Calculated properties

trigonal BiSiAsO$_6$ [No. 149]
functional: HSE06
calculated least direct gap: 4.55 eV
calculated band gap with spin-orbit coupling: 3.47 eV

monoclinic LuCu$_3$O$_6$ [No. 12]
functional: r2SCAN+U+rVV10
bulk modulus: 95 GPa

La6SnTe7 [R3]
functional: r2SCAN+rVV10
net moment: 0.0 μB per atom

rhombohedral Al$_2$C [No. 166]
functional: r²SCAN
energy of formation: 0.0 eV per atom

tetragonal PbHf$_7$Zr$_8$O$_{32}$(112) surface [No. 121]
functional: r²SCAN
surface energy: 1.5 J/m²

BaGeN2 [Cmce], (010) surface, atoms: as cut
functional: r2SCAN+rVV10
semilocal ionisation energy: 1.79 eV
semilocal electron affinity: -0.92 eV

tetragonal VFePt$_2$ [No. 123], neutral iron vacancy, iron chemical potential at its upper limit
functional: r²SCAN
defect formation energy: 1.6 eV

delta-aluminium oxyhydroxide [No. 31]
functional: DD-r2SCANH
excess of the least direct gap over the band gap by DD-r2SCANH: 0.00 eV

SiSe2 [Pna21]
functional: r²SCAN
volume: 26 Å³ per atom
experiment: SiSe2 (Ibam): volume = 28.28 Å³/atom (diffraction)

monoclinic Au$_2$SiO$_3$(001) surface [No. 15]
functional: r²SCAN
surface energy: 0.6 J/m²

RbLiNd2Mo4O16 [C2/c], F on O's site
functional: the study of a defect in HSE06 (on r2SCAN's structures)
remark: 4f levels left out
defect's deepest level by HSE06, from the nearer band edge: 1.50 eV
dopant donor level below the conduction-band bottom, by HSE06: 1.50 eV

triclinic InGa$_7$O$_{12}$ [No. 2]
functional: r2SCANh
net moment: 0.0 μB per atom

chalcopyrite CdSnP2 [I-42d], (101) surface
functional: r²SCAN
surface energy: 0.7 J/m²

Zr21S8 [I4/m], (120) surface
functional: r²SCAN
surface energy: 1.7 J/m²

ZrZn3 [P63/mmc], temperature: 1000
functional: PET-MAD corrected by r2SCAN
difference between the largest and the smallest expansion along the cell's axes, from 300 K to 1000 K, in dynamics under a potential corrected by DFT: 8.7 10⁻⁶/K

cubic Sc$_3$HfC$_3$ [No. 214]
functional: LDA
remark: the magnetic order is undecided
largest atomic moment: 0.03 μB
magnetisation: 0.05 T
size of the spin polarisation at Fermi level: 30 %

Na4IrPt6Ga6 [Im-3m]
functional: r²SCAN
energy of formation: -0.5 eV per atom

tetragonal BiCdO$_2$Br [No. 99]
functional: r2SCAN+D4
volume: 21 Å³ per atom

Lu2CTe [R-3m]
functional: r²SCAN
density: 9.81 g/cm³
energy above competing phases: 12 meV/atom
cohesive energy: 5.66 eV/atom
states at Fermi level: 0.10 per eV per atom

HfNi3 [I4/mmm], (114) surface, no spin
functional: r²SCAN
surface energy: 2.3 J/m²

CaGd2O4 [Fd-3m]
functional: HSE06
calculated least direct gap: 5.49 eV

trigonal Zr$_{27}$O$_{11}$ [No. 150]
functional: r²SCAN
volume: 17 Å³ per atom

InAl3S4 [P2/m]
functional: r2SCAN+rVV10
density: 2.86 g/cm³
energy above competing phases: 151 meV/atom
cohesive energy: 4.17 eV/atom

NaSc2S3 [P63/mmc], (0001) surface
functional: r²SCAN
work function: 1.6 eV

orthorhombic CsZnAlTe$_3$(100) surface [No. 17]
functional: r2SCAN+rVV10
semilocal ionisation energy: 4.49 eV
semilocal electron affinity: 2.71 eV

monoclinic Zr$_2$CuAs [No. 11]
functional: r²SCAN
net moment: 0.0 μB per atom

monoclinic Ba$_4$Cu$_5$Ag [No. 12]
functional: r²SCAN
bulk modulus: 20 GPa

hexagonal GeSi$_7$ [No. 186], neutral silicon vacancy, silicon chemical potential at its upper limit
functional: r²SCAN
defect formation energy: 3.7 eV

tetragonal Zr$_4$MoGe$_3$(211) surface [No. 140]
functional: LDA
surface energy: 2.1 J/m²

hexagonal Li$_2$YPt$_3$ [No. 191], neutral platinum vacancy
functional: r²SCAN
change of the net moment by a vacancy: 0.00 μB

tetragonal Y$_2$FeIr$_5$B$_2$ [No. 127]
functional: r²SCAN
density: 14.15 g/cm³
energy above competing phases: 53 meV/atom
cohesive energy: 6.78 eV/atom
states at Fermi level: 0.29 per eV per atom

orthorhombic LaNb$_3$O$_9$(001) surface [No. 62]
functional: r²SCAN
surface energy: 0.9 J/m²